{"formula": "monoclinic NaSbS2", "xc": "r²SCAN0", "volume [Å³ per atom]": 24, "experimental value": "NaSbS2 (P-1): volume = 23.95 Å³/atom (diffraction)"}
{"formula": "tetragonal Ca12Al14O33", "sg": "I-4", "xc": "optB86b-vdW", "volume [Å³ per atom]": 15}